Computed values

According to sX-LDA, HfSnO4 (Cmmm) (at 7.5 GPa) has a theoretical direct band gap of 4.543 eV. According to r2SCAN0, YSc2GaN4 (Pm) has a theoretical direct band gap of 3.777 eV. At the DSH level, lithium iodate (Pmn2_1) shows a theoretical direct band gap of 5.530 eV and a median photon energy of the optical transitions of 9.554 eV. At the r2SCAN0+SOC level, AgInAt4 (I-4) shows a theoretical direct band gap of 2.076 eV. According to sX-LDA, Ba2InO3Cl (P4/nmm) has a theoretical direct band gap of 3.824 eV. According to r2SCAN+rVV10, MgSn2S3 (Immm) (on the lattice of MgPb2S3) has a theoretical direct band gap of 0.914 eV. At the GW (G0W0 from PBE) level, LiSrSb (P-6m2) shows a theoretical direct band gap of 1.582 eV. At the HSE06+D3(BJ) level, titanium nitride bromide (R-3m) (on the lattice of ZrNBr) shows a theoretical direct band gap of 2.228 eV. At the sX-LDA level, Y2O2Se (P-3m1) shows a theoretical direct band gap of 2.957 eV. At the CAM-B3LYP level, PtZnF4 (I-4) (on the lattice of PdZnF4) (remark: doubtful: it relaxed to a cell whose proportions differ from the given one's by over 8%) shows a theoretical direct band gap of 7.383 eV. In the lab, unstrained Al2O3 (α, R-3c) shows a band gap of 8.8 eV (direct). At the N12-SX level, alumina (R3m) (+3% biaxial strain in the (0001) plane) shows a theoretical direct band gap of 5.993 eV. Experiment gives Ca3V2O8 (R3c) an optical gap of 3.5 eV (fundamental absorption boundary, optical absorption). At the HSE06 level, calcium orthovanadate (C2/m) shows a theoretical direct band gap of 5.254 eV. According to DD-PBE0, InGa2P3 (P3m1) (+1.6% biaxial strain in the (0001) plane, other dimensions held) has a theoretical direct band gap of 1.300 eV. According to LDA, β-BaZrP2O8 has a theoretical direct band gap of 4.010 eV. According to LDA, ordered Na0.5Li0.5BeAs (P-3m1) has a theoretical direct band gap of 1.839 eV. At the HSE06 level, IrPS (P2_13) shows a theoretical direct band gap of 3.438 eV. Experimentally, unstrained ZnSnP2 (I-42d) has a band gap of 1.68 eV. At the B3LYP level, chalcopyrite ZnSnP2 (I-42d) (+2% biaxial strain in the (001) plane, other dimensions held) shows a theoretical direct band gap of 1.712 eV. According to evGW@r2SCAN, ordered ZnS0.25Se0.75 (P3m1) (-1.5% biaxial strain in the (0001) plane) has a theoretical direct band gap of 3.086 eV. At the DD-PBE0 level, CdZn5S4Se2 (P3m1) shows a theoretical direct band gap of 2.636 eV. At the HSE06 level, ordered Hf0.5Ti0.5SiS4 (I-4m2) (-0.75% uniaxial strain along [100]) shows a theoretical direct band gap of 2.003 eV. According to LAK, ordered In0.8Al0.2Sb (R3m) has a theoretical direct band gap of 0.560 eV. According to HSE06, gallium vanadate (Cmcm) has a theoretical direct band gap of 4.804 eV. According to DD-PBE0, SrO3 (Aea2) has a theoretical direct band gap of 6.479 eV. At the TASK level, CaMgSe2 (R3m) shows a theoretical direct band gap of 4.382 eV. According to HSE06, K2ThGeSeS3 (Pm) has a theoretical direct band gap of 2.649 eV. According to HSE06+D3(BJ), C2ClNO (P-1) (at 1.5 GPa) has a theoretical direct band gap of 4.832 eV. At the HSE06 level, LuScO2S (P4mm) shows a theoretical direct band gap of 4.284 eV. At the HISS level, GeZr2S3Se3 (P3m1) (+1.5% biaxial strain in the (10-10) plane) shows a theoretical direct band gap of 1.656 eV. At the r²SCAN level, SrLaAuSTe2 (Cmcm) shows a theoretical direct band gap of 1.124 eV. Measurements on SnSe2 (CdI2 type, P-3m1) at ambient pressure find a smallest direct gap of 1.62 eV (single crystal, 300 K, forbidden direct transitions, optical absorption edge). According to TASK, CdI2-type tin diselenide (at 2 GPa) has a theoretical direct band gap of 1.965 eV. According to optPBE-vdW, CdZn4S4Se (Imm2) (on the lattice of MgZn4S4Se) has a theoretical direct band gap of 1.488 eV. According to HSE06, CsSrCO3F (P-6m2) (+1.5% biaxial strain in the (11-20) plane) has a theoretical direct band gap of 5.987 eV.